When a neutral Ga-on-Sb antisite in GaB4P4Sb [I-4] (40-atom cell) is calculated with r2SCAN+D3(BJ), the computed widest band gap in the vicinity of the Fermi level is 0.968 eV and the computed HOMO-LUMO gap is 0.000 eV.
We ran PBE0 on CsMnTe2 [P-1] and found that its computed widest band gap in the vicinity of the Fermi level is 0.726 eV, its computed HOMO-LUMO gap is 0.677 eV and its largest on-site spin moment is 4.288 μ_B.
When a neutral Sc monovacancy (VSc) (site 1 of 2) in monoclinic ScAlN$_{2}$ [P2/m] (cell size N$_{atoms}$ = 24) is calculated with HSEsol, the computed widest band gap in the vicinity of the Fermi level is 0.974 eV, the computed HOMO-LUMO gap is 0.000 eV, the total magnetization of the cell is 2.999 μ_B and the largest on-site spin moment is 0.480 μ_B.
We ran HSE06 on Ga substituting for Al (site 2 of 4) in Al6N5As [R3] (1 in 12) and found that its computed widest band gap in the vicinity of the Fermi level is 3.090 eV and its computed HOMO-LUMO gap is 3.090 eV.
We ran SCAN0 on a C atom occupying a Zn lattice site (CZn) (site 2 of 4) in 8H-zinc monosulfide (1-in-24 replacement) and found that its computed widest band gap in the vicinity of the Fermi level is 2.837 eV and its computed HOMO-LUMO gap is 2.837 eV. When undoped ZnS (8H, P63mc) is measured, the band gap is 3.83 eV.
We ran rVV10 on a Co atom occupying an Au lattice site (CoAu) (6-fold site) in orthorhombic Au$_{2}$BrI [Cmme] (1-in-16 replacement) and found that its computed widest band gap in the vicinity of the Fermi level is 0.513 eV and its computed HOMO-LUMO gap is 0.513 eV.
When LaYTiO5 [P1] is calculated with r2SCAN+rVV10, the computed widest band gap in the vicinity of the Fermi level is 3.425 eV and the computed HOMO-LUMO gap is 3.425 eV.
We ran HSE06 on Cs2AsBr5 [I4mm] and found that its computed widest band gap in the vicinity of the Fermi level is 3.541 eV and its computed HOMO-LUMO gap is 3.541 eV.
When C substituting for B in In2Ga2BAs5 [I-4m2] (1 in 5) is calculated with HSE06, the computed widest band gap in the vicinity of the Fermi level is 0.313 eV and the computed HOMO-LUMO gap is 0.000 eV.
We ran PBEsol0 on a neutral V interstitial in MgSc2VO6 [P1] (30-atom cell) and found that its computed widest band gap in the vicinity of the Fermi level is 3.310 eV, its computed HOMO-LUMO gap is 3.310 eV, its total magnetization of the cell is 6 μ_B and its largest on-site spin moment is 1.599 μ_B.
When orthorhombic CdZn$_{2}$S$_{3}$ [Imm2] is calculated with r2SCAN+D3(BJ), the computed widest band gap in the vicinity of the Fermi level is 2.188 eV and the computed HOMO-LUMO gap is 2.188 eV.
When trigonal Fr$_{3}$TeSe [P3] is calculated with HSE06, the computed widest band gap in the vicinity of the Fermi level is 1.815 eV and the computed HOMO-LUMO gap is 1.815 eV.
We ran GW (G₀W₀@r2SCAN) on an As atom occupying a Sc lattice site (AsSc) in wolframite-type scandium orthotantalate (1-in-4 replacement) and found that its computed widest band gap in the vicinity of the Fermi level is 4.301 eV and its computed HOMO-LUMO gap is 4.301 eV.
We ran HSE06 on a neutral native S interstitial (S$_{i}$) in orthorhombic Cd$_{2}$Zn$_{3}$S$_{3}$Se$_{2}$ [Imm2] (cell size N$_{atoms}$ = 30) and found that its computed widest band gap in the vicinity of the Fermi level is 2.033 eV and its computed HOMO-LUMO gap is 2.033 eV.
We ran HSE06 on Sr substituting for Y in CaY2O4 [Cmcm] (1 in 8) and found that its computed widest band gap in the vicinity of the Fermi level is 3.066 eV, its computed HOMO-LUMO gap is 1.765 eV, its total magnetization of the cell is 1 μ_B and its largest on-site spin moment is 0.633 μ_B.
When cubic Ba$_{2}$SrSeO$_{6}$ [Fm$\bar{3}$m] is calculated with DD-RSH-CAM, the computed widest band gap in the vicinity of the Fermi level is 6.332 eV and the computed HOMO-LUMO gap is 6.332 eV.
We ran DD-r2SCANH on a Cl atom occupying a F lattice site (ClF) (2-fold site) in monoclinic SrYF$_{5}$ [C2/c] (1-in-20 replacement) and found that its computed widest band gap in the vicinity of the Fermi level is 10.91 eV and its computed HOMO-LUMO gap is 10.91 eV.
We ran CAM-B3LYP on orthorhombic Ba$_{3}$SnO [Imma] and found that its computed widest band gap in the vicinity of the Fermi level is 2.050 eV and its computed HOMO-LUMO gap is 2.050 eV.
When C substituting for S in chalcopyrite CuGaS2 [I-42d] (1 in 16) is calculated with HSE06, the computed widest band gap in the vicinity of the Fermi level is 1.669 eV, the computed HOMO-LUMO gap is 0.613 eV, the total magnetization of the cell is 0.000 μ_B and the largest on-site spin moment is 0.002 μ_B. As measured, undoped CuGaS2 (chalcopyrite, I-42d) has a band gap of 2.38 eV (298 K).
When a P atom occupying an O lattice site (PO) (site 5 of 7) in monoclinic Zn$_{3}$Mo$_{2}$O$_{9}$ [P2$_{1}$/m] (1-in-36 replacement) is calculated with HSE06, the computed widest band gap in the vicinity of the Fermi level is 1.668 eV, the computed HOMO-LUMO gap is 1.668 eV, the total magnetization of the cell is 1 μ_B and the largest on-site spin moment is 0.430 μ_B.
We ran PBEsol on a neutral As-on-Ga antisite (AsGa) (site 7 of 7) in monoclinic Ga$_{7}$P$_{4}$As$_{3}$ [Cm] (cell size N$_{atoms}$ = 42) and found that its computed widest band gap in the vicinity of the Fermi level is 0.264 eV and its computed HOMO-LUMO gap is 0.264 eV.
When a Sb atom occupying a Ge lattice site (SbGe) in tetragonal GeSi$_{7}$ [P$\bar{4}$m2] (1-in-4 replacement) is calculated with optB88-vdW, the computed widest band gap in the vicinity of the Fermi level is 0.525 eV and the computed HOMO-LUMO gap is 0.000 eV.
We ran LDA on a neutral Ga monovacancy (VGa) (site 2 of 3) in tetragonal Ga$_{2}$AlP$_{3}$ [P$\bar{4}$m2] (cell size N$_{atoms}$ = 48) and found that its computed widest band gap in the vicinity of the Fermi level is 1.133 eV and its computed HOMO-LUMO gap is 0.000 eV.
When a Se atom occupying an O lattice site (SeO) in rhombohedral ScCuOS [R$\bar{3}$m] (1-in-8 replacement) is calculated with M06, the computed widest band gap in the vicinity of the Fermi level is 2.720 eV and the computed HOMO-LUMO gap is 2.720 eV.
We ran r²SCAN on a Ge atom occupying a Zn lattice site (GeZn) in chalcopyrite zinc silicon diarsenide (dopant: Ge, 6.25%) and found that its computed widest band gap in the vicinity of the Fermi level is 0.604 eV and its computed HOMO-LUMO gap is 0.207 eV. Measurements on undoped ZnSiAs2 (chalcopyrite, I-42d) find a band gap of 1.7 eV (300 K, direct).
We ran HSE06+D3(BJ) on paraelectric antimony sulphoiodide [Pnma] and found that its computed widest band gap in the vicinity of the Fermi level is 2.296 eV and its computed HOMO-LUMO gap is 2.296 eV. Experiment gives SbSI (Pnma) an optical gap of 1.95 eV (paraelectric, 300 K, optical absorption edge).
We ran B3LYP on an In atom occupying a Ge lattice site (InGe) in monoclinic KGeCl$_{3}$ (potassium trichlorogermanate) [P2$_{1}$/m] (1-in-6 replacement) and found that its computed widest band gap in the vicinity of the Fermi level is 2.260 eV, its computed HOMO-LUMO gap is 1.711 eV, its total magnetization of the cell is 1 μ_B and its largest on-site spin moment is 0.264 μ_B.
We ran HSE06 on Ca3InN3 [P63/m] and found that its computed widest band gap in the vicinity of the Fermi level is 1.450 eV and its computed HOMO-LUMO gap is 1.450 eV.
We ran DD-RSH-CAM on delafossite ScCuO$_{2}$ [R$\bar{3}$m] and found that its computed widest band gap in the vicinity of the Fermi level is 4.686 eV and its computed HOMO-LUMO gap is 4.686 eV. Experimentally, it has an optical gap of 3.88 eV (3-layer polytype, powder, UV-vis absorption spectra).
When a neutral Mg vacancy (site 2 of 2) in Mg3Zn4O7 [C2] (28-atom cell) is calculated with AM05, the computed widest band gap in the vicinity of the Fermi level is 1.823 eV and the computed HOMO-LUMO gap is 0.000 eV.
We ran HSE06 on a Mg atom occupying a Ga lattice site (MgGa) (site 3 of 3) in monoclinic Ga$_{3}$AlP$_{2}$Sb$_{2}$ [Pm] (1-in-12 replacement) and found that its computed widest band gap in the vicinity of the Fermi level is 0.501 eV and its computed HOMO-LUMO gap is 0.000 eV.
When Ca substituting for Ba in Ba2Nb2O7 [C2/m] (1 in 6) is calculated with r²SCAN, the computed widest band gap in the vicinity of the Fermi level is 4.542 eV and the computed HOMO-LUMO gap is 4.542 eV.